Q: What does OFR2 give for HgCdSBr in Cmmm, No. 65?
A: The lattice constant a is 9.499 Å, the lattice constant b is 16.563 Å and the lattice constant c is 5.431 Å.

Q: What does B3LYP give for defect chalcopyrite HgGa2Se4 in I-4?
A: The computed least direct gap is 1.92 eV.
Experiment gives it a smallest direct gap of 1.95 eV (thiogallate, 300 K, optical).

Q: What does r2SCAN meta-GGA give for Ce3Pd3Bi4 in I-43d, No. 220?
A: The cohesive energy is 4.23 eV per atom.

Task: estimate the BLYP result for Cs2ZnGe3S8 in P2_1/c, No. 14.
Answer: lattice constant a 7.525 Å, lattice constant b 17.699 Å, lattice constant c 16.510 Å and cell angle β 119.46 degrees

Task: estimate the r2SCANh result for Cs2AgVS4 in Fddd, No. 70.
Answer: computed band gap 2.31 eV

Task: estimate the revPBE+D3 result for hexagonal P4O10 in R3c, No. 161.
Answer: lattice constant a 10.053 Å and lattice constant c 13.663 Å
In the lab, it shows a = 10.2, c = 13.5 Å (diffraction).

Task: estimate the SCAN result for rhombohedral B4C.
Answer: lattice constant a 5.620 Å and lattice constant c 12.048 Å
Experimentally, it has a = 5.6, c = 12.12 Å (rhombohedral boron carbide, hexagonal axes, X-ray diffraction).

Task: estimate the revPBE result for Bi2I4O13 in P2_12_12_1, No. 19.
Answer: volume 18.6 Å³/atom
When it is measured, the volume is 15.62 Å³/atom (163 K, diffraction).

Q: What does r2SCAN meta-GGA give for L12 YbIn3?
A: The cohesive energy is 2.80 eV per atom.

Task: estimate the r2SCAN meta-GGA result for SmRh2 in Fd-3m.
Answer: lattice constant a 7.554 Å
In the lab, it shows a = 7.505 Å (diffraction).

Task: estimate the revPBE result for high-temperature Ru2Ge3.
Answer: volume 15.8 Å³/atom
Experimentally, it has a volume of 14.76 Å³/atom (diffraction).

Task: estimate the HSEsol result for famatinite-type Cu3SbSe4.
Answer: elastic constant C33 92.0 GPa, elastic constant C44 39.4 GPa and elastic constant C66 40.1 GPa